Simulation summary

- YSc6AlN8 (Cmmm): DFT (r2SCAN) V/N 11 Å³ per atom
- Hf2SiGeO8 (I-4m2): hybrid DFT (HSE06) computed bandgap 6.9 eV
- ScSeF (C2/m), under biaxial strain of +0.75% in the (001) plane: PBEsol0 computed lowest direct band-gap energy E_dir 3.319 eV
- MgCd3SeSTe2 (Pm): DFT (LDA) direction-averaged hole mass mh (harmonic mean) 0.202 m_e, mixing enthalpy with respect to Amm2 MgCd3Se2Te2 and Amm2 MgCd3S2Te2 1.707 meV/atom
- MgZn3O4 (Cmmm), uniaxial strain ∥ [100]: -2.4%, transverse dimensions constant: GLLB-SC computed lowest direct band-gap energy E_dir 3.122 eV; vs observed: Mg0.25Zn0.75O (alloy, wurtzite, P63mc): band gap = 3.8 eV (film, 300 K, optical absorption)
- Cu5NiSn2 (I4/mmm): hybrid DFT (HSE06) (remark: doubtful) mixing enthalpy with respect to Pm-3m Ni3Sn and Pm-3m Cu3Sn -12.93 meV/atom
- In2Al2N3Sb (Pmm2): DFT (LDA) V/N 17 Å³ per atom
- IrGaO4 (Cmmm): PBEsol+SOC electronic DOS in a window of about ±0.4 eV centered on the Fermi energy 0.438 states/eV per atom
- HfTiS4 (Imma): hybrid DFT (HSE06) (remark: doubtful: it includes the strain energy of another functional's geometry) mixing enthalpy with respect to Fd-3m TiS2 and Fd-3m HfS2 11.02 meV/atom
- Pd3In (Pm-3m): DFT-PBEsol lowest Γ-point phonon frequency excluding acoustic modes (imaginary reported as negative) 125.4 1/cm
- NaLiMgS2 (P3m1): DFT (r2SCAN) electron band mass 0.30 m_e
- Mg2SeTe (R-3m), +0.5% uniaxial strain along [1-100]: optB88-vdW computed bandgap 0.6 eV
- HfRuTi2N2 (Pm): DFT-PBEsol longitudinal wave velocity of the polycrystalline aggregate 6.319 km/s, S-wave velocity of the polycrystalline material 3.390 km/s, Debye characteristic temperature from elastic data 487.9 K
- ZrPd2P2 (P-3m1): DFT (r2SCAN) intrinsic resistivity at 300 K 24 μΩ cm
- In2B6N5P3 (P3m1): PET-OMat-S (machine-learned potential) lowest Γ-point phonon frequency excluding acoustic modes (imaginary reported as negative) 44.48 1/cm
- LiAgGa2S4 (I-42m), +2.4% biaxial strain in the (001) plane, other dimensions held: GW (G0W0 from r²SCAN) computed bandgap 2.7 eV
- beta-cristobalite silicon dioxide (I-42d), [110], [001] shear strain component = +4.5%: hybrid DFT (HSE06) (remark: without LO-TO splitting) highest-frequency Γ mode without LO–TO splitting 1162 1/cm; vs observed: unstrained SiO2 (rutile (stishovite), P42/mnm): highest zone-centre phonon = 967 cm⁻¹ (Raman scattering)
- GaAl6Sb7 (I-4m2): DFT-PBEsol S-wave velocity of the polycrystalline material 2.578 km/s, Debye characteristic temperature from elastic data 277.6 K
- Ba2TlInBr5Cl (P1): r²SCAN+SOC (remark: doubtful) direction-averaged hole mass mh (harmonic mean) 2.014 m_e
- InBSb2 (P-4m2): PET-MAD-S 1.6 (machine-learned potential) elastic constant C44 40.53 GPa, Voigt-Reuss-Hill Poisson ratio ν_VRH 0.289, Vickers hardness HV from an empirical formula 4.574 GPa, longitudinal wave velocity of the polycrystalline aggregate 4.126 km/s, S-wave velocity of the polycrystalline material 2.247 km/s, Debye characteristic temperature from elastic data 253.4 K
- RbGaC2O6 (R-3), in the RbAlC2O6 lattice: r²SCAN+D3(BJ) static dielectric constant 6
- Li4CuBr5 (R3m): TASK computed bandgap 2.9 eV
- Ti3CuAl2 (P2/m): EAM (force field) (remark: without LO-TO splitting) highest-frequency Γ mode without LO–TO splitting 315 1/cm
- Mg3ZnO4 (P3m1), under biaxial strain of +0.75% in the (0001) plane: DFT-PBEsol strain energy Es 0.878 meV/atom, average in-plane stress (tensile positive) 1.736 GPa
- Ti2Rh (I4/mmm), under biaxial strain of -3.6% in the (001) plane, other dimensions fixed: hybrid DFT (HSE06) mean magnitude of the group velocity on the Fermi surface 6.189 10⁵ m/s, strain energy Es 59.42 meV/atom, average in-plane stress (tensile positive) -18.89 GPa
- Ag10InSn (C2/m): DFT (r2SCAN) (remark: doubtful: the k-mesh, or the interpolation on it, may be too coarse) average nearest-neighbour interatomic distance 2.899 Å, lattice parameter a 8.495 Å, b-axis length 8.479 Å, unit-cell edge length c 6.407 Å, interaxial angle β in the conventional cell 109.3 deg
- HgTe (F-43m), +2% uniaxial strain along [111], other dimensions held: DFT-PBEsol (remark: without LO-TO splitting) highest-frequency Γ mode without LO–TO splitting 105 1/cm; vs observed: HgTe (zinc blende, F-43m): highest zone-centre phonon = 116 cm⁻¹ (film, 1.5 K, resonant Raman scattering)
- TiTaN2 (P-3m1): DFT (LDA) electronic DOS in a window of about ±0.2 eV centered on the Fermi energy 0.533 states/eV per atom, mean magnitude of the group velocity on the Fermi surface 3.590 10⁵ m/s
- TiRh2In (Fm-3m): TM electronic DOS in a window of about ±0.2 eV centered on the Fermi energy 0.904 states/eV per atom, mean magnitude of the group velocity on the Fermi surface 2.510 10⁵ m/s
- MnGa4 (Im-3m), under biaxial strain of +2% in the (111) plane: DFT (LDA) net spin moment 0.0 μ_B/atom
- Hg2SnSiAs4 (I-4), under biaxial strain of +2% in the (001) plane: DFT (r2SCAN) lattice parameter a 6.145 Å, unit-cell edge length c 11.29 Å, crystal density 6.602 g/cm³, average nearest-neighbour interatomic distance 2.490 Å, shortest Sn–neighbor distance in the first coordination shell 2.639 Å, longest Sn–X distance (X = first-shell neighbor) 2.639 Å
- Ti2BC (Amm2): RPA@r²SCAN ΔEf -0.7 eV atom⁻¹